First-principles data

* H3LiMg (R3c), strained +2.25% in shear between [11-20] and [1-100]: r2SCAN+D3(BJ) static permittivity 10
* FeLu3Sb (Pm-3m): HSE06 (remark: without LO-TO splitting) top optical phonon 181 cm⁻¹
* Ba2Co3Cu2Ir (Pm): r2SCAN net moment 0.6 μB per atom
* GaPSr (P4/nmm), in the SrSnP lattice: OFR2 density of states within about 0.2 eV of the Fermi level 0.194 states/eV per atom
* Cs5AgCl4 (I4/mmm), +1.6% uniaxial strain along [001]: PBEsol lowest optical phonon at the zone centre (negative if imaginary) 16.29 cm⁻¹
* Ra2MgF6 (I4/mmm), on the lattice of Ba2MgF6: HSE06 theoretical smallest direct gap 8.846 eV
* Ti4AlSnC2 (P-6m2): PBEsol resistivity at 300 K 15 μΩ cm
* Br3Cl2In2Tl3 (Cm): PBEsol volume 33 Å³ per atom
* AlGa2P3 (P3m1), +1% isotropic strain within the (0001) plane: HSE06 theoretical band gap 2.2 eV
* Al2AsIn3Sb4 (R3m): r2SCAN lattice constant a 4.467 Å, lattice constant c 54.65 Å, density 5.067 g/cm³, mean distance to the nearest neighbour 2.682 Å, shortest distance from In to its first shell of neighbours 2.704 Å, longest distance from In to its first shell of neighbours 2.833 Å
* ordered ScTe0.5S0.5 (R3m), (11-20)-plane biaxial strain: +2%, cell clamped out of plane: HSE06 theoretical band gap 0.0 eV
* SSe2Sn2TeZn2 (Pmm2): HSE06 energy of formation -0.3 eV per atom
* Cs2N2S (R-3m): AM05 energy of formation -0.8 eV per atom
* InPt3 (R-3m): MS-PBEl volume 16 Å³ per atom [expt.: InPt3 (Pm-3m): volume = 15.86 Å³/atom (diffraction)]
* BaSnSrTe3 (C2/m): PBEsol mean electronic relative permittivity 9.433, long-wavelength refractive index (mean over directions) 3.071
* GePb3Se8 (P2/m): r2SCAN+rVV10 volume 25 Å³ per atom
* Co3GeRuSi3 (R3): mBEEF density of states within about 0.2 eV of the Fermi level 0.345 states/eV per atom, spin polarisation near the Fermi level -33.22 %, largest spin moment on one atom 0.509 μB
* InMg2 (P-62m): PET-MAD-S 1.6 (machine-learned potential) (remark: doubtful: it relaxed to a cell whose proportions differ from the given one's by over 8%) volume 22 Å³ per atom
* AuMg2Sc (F-43m): r2SCAN electron-phonon coupling constant λ 0.218, electrons' mean free path at 300 K 9.442 nm
* HgOSeY (C2): r2SCAN0 theoretical smallest direct gap 3.449 eV
* AgAl2C2Cl8CuO2 (P1), ε = +1.5% along [010], all other strain components zero: r2SCAN+D3(BJ) lowest optical phonon at the zone centre (negative if imaginary) 28.02 cm⁻¹
* BaBi2O4 (R-3m): r2SCAN+D4 volume 20 Å³ per atom
* AlGa2In2P5 (Imm2): GW (G₀W₀@HSE06) theoretical band gap 2.2 eV
* Al3B2P3As2 (R3m), +1.5% biaxial strain in the (0001) plane, other dimensions held: HSEsol (remark: without LO-TO splitting) top optical phonon 757 cm⁻¹